trigonal MnI2 (manganese(II) iodide) (P-3m1) by r2SCAN meta-GGA → spin moment of Mn 4.56 μB [experiment: ordered moment = 4.6 μB (hexagonal, for Mn, neutron diffraction)]
Ni2MnGa (Fm-3m) by optB86b-vdW → spin moment of Ni 0.37 μB, spin moment of Mn 3.27 μB [experiment: ordered moment = 0.24 μB (L2_1, for Ni, extrapolated to 0 K by fit, polarised neutron scattering), ordered moment = 3.86 μB (L2_1, for Mn)]
wurtzite cadmium sulfide by r2SCAN meta-GGA → volume 25 Å³ per atom [experiment: volume = 25.12 Å³/atom (diffraction)]
calcite-type GaBO3 (R-3c), on the r2SCAN structure by DD-RSH-CAM with spin-orbit coupling → calculated least direct gap 7.99 eV